HgCdS2 [R3m, rhombohedral] / HSE06@PBE / calculated bandgap energy: 1.08 eV
Sb3Ga3N5As [P3m1, trigonal] / HSE06+D3(BJ) / calculated bandgap energy: 0.00 eV
Ag3BiSe4 [Amm2, orthorhombic] / WC / calculated bandgap energy: 0.00 eV
CaSb4 [P2_1/c, monoclinic] / HSE03 / calculated bandgap energy: 0.53 eV
Ba2NiP2 [I4/mmm, tetragonal] / DFT-HSE06 (remark: doubtful) / calculated bandgap energy: 0.86 eV
Ca2LaInS4 [P2/m, monoclinic], +1.2% biaxial strain in the (001) plane / mBJ / calculated bandgap energy: 0.41 eV
Ga5P3As2 [C2, monoclinic], +1.12% shear strain between [010] and [001] / DFT-HSE06 / calculated bandgap energy: 2.05 eV; vs expt.: unstrained GaAs0.4P0.6 (alloy, F-43m): band gap 2.1 eV (300 K)
Sr2RhFeSi2 [P-4m2, tetragonal] / vdW-DF3-opt2 / calculated bandgap energy: 0.00 eV
MgHgCdS3 [P3m1, trigonal] / HSE06@PBE / calculated bandgap energy: 1.71 eV
TaTi2S2Se4 [P3m1, trigonal] / v2-sregTM / calculated bandgap energy: 0.00 eV
FeC4O4 [Ibam], -2% uniaxial strain along [100] / r2SCAN+rVV10 / calculated bandgap energy: 2.34 eV
Ta3Ni [Pm-3n, cubic] / HSE03 / calculated bandgap energy: 0.00 eV
NaBa2O6At [Fm-3m], -3.6% uniaxial strain along [001], other dimensions held / DSH / calculated bandgap energy: 4.55 eV
chalcopyrite zinc silicon arsenide / evGW0@r2SCAN / calculated bandgap energy: 1.76 eV; vs expt.: band gap 1.7 eV (chalcopyrite, 300 K, direct)
Sc4RhCo2Hg [R-3m, rhombohedral], -1.2% biaxial strain in the (0001) plane / HSE12 / calculated bandgap energy: 0.00 eV
Ba2AsVN4 [P4mm, tetragonal] / DFT-PBEsol / calculated bandgap energy: 0.00 eV
TiNb3S8 [P-3m1, trigonal], -2% biaxial strain in the (0001) plane / GFN1-xTB (tight binding) (remark: doubtful: the cell isn't fully relaxed) / calculated bandgap energy: 0.00 eV
MnCo2Ni4Pt [Fmm2, orthorhombic] / DFT-PBEsol / calculated bandgap energy: 0.00 eV
FeSi-type ruthenium monosilicide [P2_13, cubic] / GLLB-SC / calculated bandgap energy: 0.28 eV; vs expt.: band gap 0.26 eV (electrical transport)
C4H3Cl2NS [P2_1/c, monoclinic], at 6 GPa / RS-DDH / calculated bandgap energy: 4.69 eV
HfSnMnN [Cmcm, orthorhombic] / DFT (LDA) / calculated bandgap energy: 0.00 eV
BaSrTi2Sn4O12 [I4mm], -2% biaxial strain in the (001) plane / M06-2X / calculated bandgap energy: 5.25 eV
LaNiO2 [P4/mmm, tetragonal], +2.4% uniaxial strain along [001], other dimensions held / HISS / calculated bandgap energy: 0.00 eV
C10H2CuF12O4 [P-1, triclinic] / PBEsol+DMFT / calculated bandgap energy: 2.71 eV
Cs2KRbTe6 [Cm, monoclinic] / PBE0 / calculated bandgap energy: 1.85 eV
PtCo4Ni3 [Pmm2, orthorhombic], -2% biaxial strain in the (010) plane / DFT-r2SCAN / calculated bandgap energy: 0.00 eV
C6H4BClF3NO2 [C2/c, monoclinic] / N12-SX / calculated bandgap energy: 4.96 eV
Cs3K2AgSb2 [R-3m, rhombohedral] / GW (G₀W₀@r2SCAN) / calculated bandgap energy: 1.94 eV
ZrMo2Se8 [P-3m1, trigonal] / HSE03+SOC / calculated bandgap energy: 0.44 eV
face-centered cubic argon, at 8 GPa / rVV10 / calculated bandgap energy: 9.28 eV; vs expt.: Ar (fcc, Fm-3m) at ambient pressure: band gap 14.19 eV
NiCrF5 [C2/c, monoclinic] / DFT-PBEsol / calculated bandgap energy: 0.00 eV
MgTaRh2 [Fm-3m, cubic] / DFT-r2SCAN / calculated bandgap energy: 0.00 eV